DFT results

vdW-DF-cx run on wurtzite-derived BeSiN2 finished: volume per atom = 8.4 Å³/atom [measured: volume = 8.36 Å³/atom (diffraction)]
PBE0 run on monoclinic MnPS3 in #12 (remark: in its own antiferromagnetic order) finished: net magnetization = 0.00 μB per atom
optB86b-vdW run on α-Ta2C in #164 finished: E_f = -0.65 eV per atom [measured: formation enthalpy = -197.5 kJ/mol (298 K)]
BLYP run on perovskite KCuF3 in #140 finished: theoretical band gap = 0.57 eV
r2SCAN+D3 run on Ba6BiB3S12 in P21/c finished: volume per atom = 25.4 Å³/atom [measured: volume = 25.68 Å³/atom (293 K, diffraction)]
RPBE run on triclinic K2Au2SnS4 in #2 finished: E_f = -0.73 eV per atom
PBE0 run on sillenite Bi12GeO20 finished: E_f = -1.21 eV per atom
optB86b-vdW run on V2AlC MAX phase in P63/mmc finished: longitudinal sound speed = 8.52 km/s, transverse sound velocity vt = 5.23 km/s, Debye temperature θD = 753 K [measured: longitudinal speed of sound = 7.989 km/s (polycrystal, ultrasonic speeds of sound), transverse speed of sound = 4.913 km/s (polycrystal, ultrasonic speeds of sound), Debye temperature = 696 K (polycrystal, from elastic constants, ultrasonic speeds of sound)]